DFT results

According to DFT (PBEsol), SiGe (Amm2) (under +1.5% of biaxial strain in the (10-10) plane) has a lattice constant a of 13.06 Å, a lattice constant b of 3.981 Å and a lattice constant c of 6.745 Å. At the r²SCAN+D3(BJ) level, a tellurium-on-chlorine substitution (2-fold site) in TaOCl2Br (C2/m, no. 12) (substitution level 1/12) shows a lattice constant a of 13.32 Å, a lattice constant b of 3.798 Å, a lattice constant c of 11.60 Å, a mean distance from the doped site to its 2 nearest neighbours of 2.883 Å and a change in volume per atom of 2.761 %. At the DFT (PBEsol) level, Nb3CrFe8 (Cm) (remark: doubtful) shows a lattice constant a of 8.123 Å, a lattice constant b of 4.690 Å and a lattice constant c of 8.115 Å. At the r2SCAN meta-GGA level, a lanthanum-on-zirconium substitution (8-fold site) in Zr3GeO8 (I-42m, no. 121) (substitution level 1/12) shows a lattice constant a of 5.043 Å, a lattice constant c of 10.70 Å, a mean distance from the doped site to its 8 nearest neighbours of 2.423 Å and a change in volume per atom of 3.107 %. At the r2SCAN meta-GGA level, Ag substituting for Hg in stannite Cu2HgGeS4 (I-42m) (1 in 4) shows a lattice constant a of 5.494 Å, a lattice constant c of 10.47 Å, a mean distance from the doped site to its 4 nearest neighbours of 2.515 Å and a change in volume per atom of -0.694 %. According to r2SCAN meta-GGA, Cu substituting for Zr in ZrO2 (Pca21) (1 in 8) has a lattice constant a of 5.262 Å, a lattice constant b of 5.020 Å, a lattice constant c of 5.090 Å, a mean distance from the doped site to its 7 nearest neighbours of 2.151 Å and a change in volume per atom of -1.775 %. According to HSE06 hybrid DFT, Cs4AgBr3 (Cmmm, no. 65) has a lattice constant a of 10.57 Å, a lattice constant b of 14.90 Å, a lattice constant c of 5.256 Å, a density of 3.526 g/cm³, a mean distance to the nearest neighbour of 3.691 Å and a mean distance from Ag to its 6 nearest neighbours of 3.798 Å. At the r2SCAN meta-GGA level, K2SrThSe4 (P2/m) shows a lattice constant a of 7.667 Å, a lattice constant b of 4.421 Å and a lattice constant c of 8.015 Å. At the r2SCAN meta-GGA level, a sodium-on-calcium substitution in cubic calcium metasilicate perovskite (substitution level 1/8) shows a lattice constant a of 3.566 Å, a mean distance from the doped site to its 12 nearest neighbours of 2.544 Å and a change in volume per atom of -0.447 %. According to r2SCAN meta-GGA, Ga substituting for Cd (next to 3 S and 1 Te) in Mg3Cd3STe5 (P3m1) (1 in 12) has a lattice constant a of 4.528 Å, a lattice constant c of 22.10 Å, a mean distance from the doped site to its 4 nearest neighbours of 2.656 Å and a change in volume per atom of -0.160 %. According to r2SCAN meta-GGA, a tantalum-on-tungsten substitution in WPt3 (P63/mmc, no. 194) (substitution level 1/6) has a lattice constant a of 5.527 Å, a lattice constant c of 4.636 Å, a mean distance from the doped site to its 12 nearest neighbours of 2.786 Å and a change in volume per atom of 0.359 %. At the r2SCAN meta-GGA level, a titanium-on-hafnium substitution (next to 4 C and 2 N) in Hf2NbCN2 (I4mm, no. 107) (substitution level 1/10) shows a lattice constant a of 3.181 Å, a lattice constant c of 13.59 Å, a mean distance from the doped site to its 6 nearest neighbours of 2.234 Å and a change in volume per atom of -1.161 %. According to r2SCAN meta-GGA, an antimony-on-selenium substitution (site 2 of 5) in Cd8S3Se5 (P3m1, no. 156) (substitution level 1/15) has a lattice constant a of 4.272 Å, a lattice constant c of 28.10 Å, a mean distance from the doped site to its 4 nearest neighbours of 2.758 Å and a change in volume per atom of 0.851 %. According to r2SCAN meta-GGA, HfCoNiSi3 (R3m, no. 160) has a lattice constant a of 3.862 Å and a lattice constant c of 20.11 Å. At the r2SCAN meta-GGA level, C49 zirconium disilicide shows a lattice constant a of 3.687 Å, a lattice constant b of 14.87 Å and a lattice constant c of 3.666 Å. When it is measured, a = 3.706, b = 14.735, c = 3.672 Å (diffraction, on the paper's own axes). According to DFT (PBEsol), Te substituting for Se (site 1 of 6) in a sheet of WMo4S4Se6 (1 in 12) has a lattice constant a of 3.227 Å, a lattice constant b of 27.88 Å, a height between the outermost atoms of 3.782 Å, a mean distance from the doped site to its 3 nearest neighbours of 2.697 Å and a change in area per atom of 0.546 %. At the r2SCAN meta-GGA level, SrP3 (C2/m, no. 12) shows a lattice constant a of 11.54 Å, a lattice constant b of 7.448 Å and a lattice constant c of 8.611 Å. According to r2SCAN meta-GGA, Hf substituting for Ti (site 2 of 4) in Ti4ZnGa11 (P4mm) (12.5% Hf) has a lattice constant a of 3.846 Å, a lattice constant c of 16.75 Å, a mean distance from the doped site to its 12 nearest neighbours of 2.852 Å and a change in volume per atom of 1.190 %. At the r2SCAN meta-GGA level, WIr8 (I4/mmm, no. 139) shows a lattice constant a of 8.189 Å and a lattice constant c of 3.851 Å. According to r2SCAN meta-GGA, As substituting for Se (5-fold site) in MnSe (Amm2) (1 in 12) has a lattice constant a of 3.776 Å, a lattice constant b of 11.59 Å, a lattice constant c of 6.415 Å, a mean distance from the doped site to its 5 nearest neighbours of 2.572 Å and a change in volume per atom of -1.785 %. At the DFT (PBEsol) level, DyIr2Si2 (I4/mmm, no. 139) shows a lattice constant a of 4.041 Å, a lattice constant c of 9.895 Å, a density of 12.40 g/cm³, a mean distance to the nearest neighbour of 2.530 Å and a shortest distance between two atoms of 2.387 Å. In experiments on it, a = 4.029, c = 9.856 Å. According to r²SCAN+D3(BJ), a sodium-on-lithium substitution in LiO8 (P-1, no. 2) (substitution level 1/4) has a lattice constant a of 4.046 Å, a lattice constant b of 4.923 Å, a lattice constant c of 4.984 Å, a mean distance from the doped site to its 6 nearest neighbours of 2.319 Å and a change in volume per atom of 5.545 %. According to r2SCAN meta-GGA, Zr substituting for Sc in rock-salt ScN (Fm-3m) (1 in 16) has a lattice constant a of 4.513 Å, a mean distance from the doped site to its 6 nearest neighbours of 2.238 Å and a change in volume per atom of 0.217 %. At the r2SCAN meta-GGA level, L12 CrCo3 (Pm-3m, no. 221) shows a lattice constant a of 3.515 Å, a density of 8.751 g/cm³, a mean distance to the nearest neighbour of 2.485 Å and a mean distance from Co to its 12 nearest neighbours of 2.485 Å.